Computed values

Compound; Space group; Case; Theory; Remark; Ionization energy [eV]; experiment
(010) AsGa₂Sb surface; Pmc2₁, #26; 21.9-Å-thick slab; vdW-DF-cx; -; 4.4; -
(112̄0) 15R-zinc sulphide surface; -; 3.8-Å-thick slab; DFT-PBE; -; 6.2; ZnS (phase not stated): ionisation energy 7.5 eV (photothreshold)
(112̄0) CdO₂Zn surface; P3m1, #156; 10.1-Å-thick slab; PBEsol0; -; 7.1; -
tin dioxide (SnO₂); P3₁21, #152; (0001) surface, 10.4-Å-thick slab; DFT-PBEsol; -; 7.4; SnO2 (P42/mnm): ionisation energy 8.6 eV
(100) β-gallium(III) oxide surface; -; 6.0-Å-thick slab; DFT-PBE; -; 7.2; -
(100) CdHg₂Mg₂S₅ surface; I4̄m2, #119; 6.1-Å-thick slab; HSEsol; doubtful: the cells may differ in a second way, such as a distortion that only some of them made, so their differences needn't come from the stated change; 6.3; -
(010) AlAs₄In₃ surface; Cm, #8; 4.2-Å-thick slab; HSE06@PBE; -; 5.6; -
(110) rock-salt lead selenide surface; -; 11.0-Å-thick slab; DFT-PBE; -; 4.5; -
Cd3ZnO4; C2/m; (010) surface, 6.6 Å film; DFT (r2SCAN); -; 5.0; -
(010) Al₂N₅Sc₃ surface; Immm, #71; 8.9-Å-thick slab; DFT-PBEsol; -; 4.0; -
3R-WS2; R3m; sheet, 1 layer; revTPSS; -; 5.7; WS2 (R3m): ionisation energy 5.74 eV (film, 1 layer)
(110) GeO₄Si surface; C222₁, #20; 10.2-Å-thick slab; PW91; -; 8.4; -
Ga₆S₂Se₃Te; Cm, #8; nanosheet, thickness of 3 layers; PBE+D3(BJ); doubtful; 5.7; -
(100) Al₃In₂P₅ surface; Imm2, #44; 4.0-Å-thick slab; RPBE+D3(BJ); -; 5.8; -
cadmium selenide (CdSe); -; film with its surfaces parallel to the (110) planes, thickness: approx. 13 Å; PBE+D4; -; 5.7; -
(010) CdHgS₄Zn₂ surface; Cm, #8; 3.9-Å-thick slab; DFT-PBEsol; -; 6.2; -
(010) InLa₂O₆Sc surface; P2₁/c, #14; 11.7-Å-thick slab; B3LYP; -; 6.7; -
CsI; Fm-3m; (110) surface, 8.3 Å film; DFT-PBE; -; 5.0; CsI (Pm-3m): ionisation energy 6.4 eV (photoemission threshold)
HfS₈Sn₃; P3̄m1, #164; nanosheet, thickness of 3 layers; r2SCAN+D3(BJ); -; 7.0; -
ZrO2; P42/nmc; (100) surface, 7.2 Å film; DFT (r2SCAN); -; 6.2; -
bulk Janus 3R-MoSSe; -; nanosheet, thickness of 3 layers; optB86b-vdW; doubtful; 6.0; -
bismuth telluride (Bi₂Te₃); R3̄m, #166; nanosheet, thickness of 3 layers; DFT (LDA); -; 5.1; Bi2Te3 (R-3m): ionisation energy 5.3 eV (photoemission threshold)
(112̄0) GaO₄ScZn surface; R3m, #160; 8.2-Å-thick slab; HSE03; -; 6.7; -
(112̄0) CdNSbSi surface; P3m1, #156; 3.9-Å-thick slab; DFT-PBE; -; 4.9; -